Calculated properties

LDA predicts that GaHf₂C (P6₃/mmc, no. 194) has a density of states within about 0.2 eV of the Fermi energy of 0.290 states/eV per atom.
HSE06 gives Ni₂W (Immm, no. 71) a mean atomic volume of 12 Å³/atom.
PBEsol gives In₃AsS₃ (Cm, no. 8) an enthalpy of formation of -0.4 eV atom⁻¹.
GFN1-xTB (tight binding) predicts that ordered Sn₀.₅Ge₀.₅ (Pmna, no. 53) (under uniaxial strain of +2% in the [010] direction) (remark: without LO-TO splitting) has a highest optical phonon frequency at Γ of 222 cm⁻¹.
HSE12 gives BaNdN (P4/nmm) a computed band gap of 0.0 eV.
PBEsol gives Ti₄W₂C₅Si (P3m1, no. 156) an enthalpy of formation of -0.3 eV atom⁻¹.
r2SCAN predicts that Al₂Co₄NbTi (Pmm2, no. 25) has an enthalpy of formation of -0.2 eV atom⁻¹.
PBEsol+SOC gives RuNaO₃ (R3̄c, no. 167) a total magnetic moment per atom of 0.0 μB per atom.
PBEsol gives InAg₂Sm (I4/mmm, no. 139) an a-axis length of 4.979 angstrom, a c-axis lattice parameter of 6.967 angstrom, a ρ of 9.249 g/cm3 and an average nearest-neighbour interatomic distance of 3.038 angstrom.
PBEsol predicts that PtZn₂SrGe (I4mm, no. 107) (using the SrMg₂PtGe cell parameters) has a resistivity ρ at 300 K of 29 μΩ-cm.
r2SCAN+D3(BJ) gives carbon diselenide (Cmce, no. 64) (at 6 gigapascals) a mean atomic volume of 21 Å³/atom.
r2SCAN gives Y₂Si₃ (Fdd2, no. 43) a ρ of 4.485 g/cm3, an average nearest-neighbour interatomic distance of 2.688 angstrom, an a-axis length of 9.504 angstrom, a unit cell dimension b of 14.56 angstrom, a c-axis lattice parameter of 5.608 angstrom and an Y-site bond length averaged over the 9 nearest neighbours of 3.037 angstrom.
r2SCAN gives GeSiC (P3m1, no. 156) (at 3 gigapascals) a ρ0λ along c of 25.10 10⁻¹⁶ Ω m².
HSE06 predicts that V₂ZrN₃ (P4/nmm, no. 129) (using the ZrTi₂N₃ cell parameters) has a density of states within about 0.4 eV of the Fermi energy of 0.467 states/eV per atom.
HISS predicts that Fr2MnI2Cl4 (I4/mmm) has a total magnetic moment per atom of 0.3 μB per atom.
r2SCAN gives VWCN (Pm) (remark: doubtful) a λe-ph of 0.071 and an electronic mean free path ℓ at 300 K of 34.55 nm.
PBEsol predicts that NiZnSb₂ (P3̄m1, no. 164) has an elastic constant C13 of 59.67 GPa, an elastic constant C33 of 140.1 GPa, an elastic constant C44 of 42.13 GPa, a direction-averaged Drude plasma frequency of 5.125 eV, an ωp (basal plane) of 5.390 eV and an unscreened plasma frequency along c of 4.547 eV.
r2SCAN gives RbCsO (F4̄3m, no. 216) an enthalpy of formation of -1.1 eV atom⁻¹.
HSE06 gives B3AlN3As (Amm2) (at 1.5 GPa) a computed band gap of 0.0 eV.
LDA gives SnSeTe (P6₃mc, no. 186) a computed band gap of 0.0 eV.
r2SCAN gives α-boron (under uniaxial strain of +0.75% in the [112̄0] direction) an a-axis length of 4.902 angstrom, a c-axis lattice parameter of 12.51 angstrom, a ρ of 2.470 g/cm3, an average nearest-neighbour interatomic distance of 1.721 angstrom, a distance from boron to the closest atom in its first coordination shell of 1.668 angstrom and a largest B–ligand distance in the first coordination shell of 2.044 angstrom. As measured, B (β-rhombohedral, R-3m) has a density of 2.34 g/cm³ (grown with N2, under 0.2 wt% N). As measured, unstrained B (α-rhombohedral, R-3m) has a = 4.91, c = 12.57 Å.
DD-RSH-CAM predicts that nitrogen (C222₁, no. 20) (at 1 gigapascals) has a computed lowest direct band-gap energy E_dir of 14.95 eV. Experiment gives N2 (Pa-3) an optical gap of 8.5 eV (film, 6 K, VUV absorption).
r2SCAN0 gives VAl₃O₄Cl₄ (Fmm2, no. 42) a total magnetic moment per atom of 0.2 μB per atom.
r2SCAN gives ZrTi3N2 (Amm2) a mean atomic volume of 13 Å³/atom.
optB88-vdW predicts that CdK₂Cs₂P₂ (R3̄m, no. 166) has a hole conductivity effective mass (directional harmonic mean) of 1.327 m0.
r2SCAN predicts that Sc₄SnTe₇ (P3̄m1, no. 164) has a hole conductivity effective mass (directional harmonic mean) of 0.527 m0.
SG4 gives FeSi2 (P4/mmm) (-1.6% biaxial strain in the (001) plane) a density of states within about 0.2 eV of the Fermi energy of 0.373 states/eV per atom, an average electron speed at the Fermi level of 2.754 10⁵ m/s, a total energy per atom referenced to zero strain of 8.372 meV/atom and an avg. in-plane stress (+ = tension) of -7.053 GPa.
PBEsol predicts that Sc₂Cu₂SeSTe₂ (C2, no. 5) (using the Cu₂Ga₂SeSTe₂ cell parameters) (remark: without LO-TO splitting) has a highest optical phonon frequency at Γ of 390 cm⁻¹.
r2SCAN gives Mg2Zn3SeTe4 (R3m) a lowest optical phonon frequency at Γ (imaginary shown as negative) of 29.86 cm⁻¹, an isotropic average of the lattice thermal conductivity tensor at 300 K of 10.56 W/mK, a κ_lat ⊥ c at 300 K of 12.24 W/mK and a Tr(κL)/3 at 300 K with zero isotopic mass variance of 11.00 W/mK.
PBEsol gives stannite Cu2CdSiTe4 (I-42m) (-1% uniaxial strain along [100]) a lowest optical phonon frequency at Γ (imaginary shown as negative) of 41.19 cm⁻¹.
SevenNet-0 (machine-learned potential) predicts that Ni₂CaP₄ (I4/mmm, no. 139) has a Hill shear modulus of 16.48 GPa, a Hill-averaged Young's modulus of 47.04 GPa, an elastic constant C11 of 142.0 GPa, an elastic constant C12 of 103.8 GPa, an elastic constant C13 of 88.21 GPa and an elastic constant C33 of 132.9 GPa.
PBEsol predicts that NiTiSi₄ (P4/mmm, no. 123) has a lowest optical phonon frequency at Γ (imaginary shown as negative) of 214.1 cm⁻¹, a phonon-induced electrical resistivity parallel to the basal plane at 300 K of 16.69 μΩ-cm, a phonon contribution to the c-axis resistivity at 300 K of 12.71 μΩ-cm, a λe-ph of 0.247 and an electronic mean free path ℓ at 300 K of 11.06 nm.